| compound | symmetry | theory | result | lab value |
|---|---|---|---|---|
| FePO4 | P-1, no. 2 | r2SCAN+U | max. atomic moment 3.91 μ_B; magnetic polarization J 0.00 T; magnetic energy difference ΔE = E_other − EFM (lowest-energy other order) -23 meV per magnetic atom | FePO4 (Pnma): ordered moment 4.15 μB (for Fe, at 2 K, by neutron diffraction, on a powder) |
| C3H6S4 | P1, no. 1 | r2SCAN+D4 | formation energy from the elements -0.04 eV atom⁻¹ | - |